Computed values

With GGA-PBE, we obtain for trigonal In₂AlP₂As (space group No. 156) a lowest q = 0 optical phonon frequency ν_opt (minus sign if imaginary) of 47.11 cm^-1.
Calculations on antifluorite Li2S (space group Fm-3m) with r2SCAN meta-GGA yield an average volume per atom of 15.4 A^3/atom. In experiments on it, the volume is 15.62 Å³/atom (diffraction).
With DFT-LDA, we obtain for tetragonal NiFe (space group No. 129) (started as P4/nmm) a computed electronic band gap of 0.00 eV.
With Stillinger-Weber (force field), we obtain for monoclinic Cd₃HgZn₂S₆ (space group No. 8) a lowest q = 0 optical phonon frequency ν_opt (minus sign if imaginary) of 67.16 cm^-1.
Calculations on a free-standing 2D crystal of SnCdTe₂ with GGA-PBEsol yield a vacuum work function of 4.31 eV.
Calculations on rhombohedral Al4C3 (space group R-3m) with RPBE (remark: doubtful: it includes the strain energy of another functional's geometry) yield a formation enthalpy of -0.16 eV atom⁻¹. As measured, it has a formation enthalpy of -209 kJ/mol (298 K).
With GGA-PBE, we obtain for GaAl2P3 (space group Cmc21) (Cmc21 order with 33% unlike pairs) a formation enthalpy of -0.56 eV atom⁻¹.
With GLLB-SC, we obtain for monoclinic ordered PbSe₀.₅Te₀.₅ (space group No. 11) a computed electronic band gap of 1.19 eV. In experiments on PbSe0.5Te0.5 (alloy, Fm-3m), the band gap is 0.3 eV (300 K, optical gap).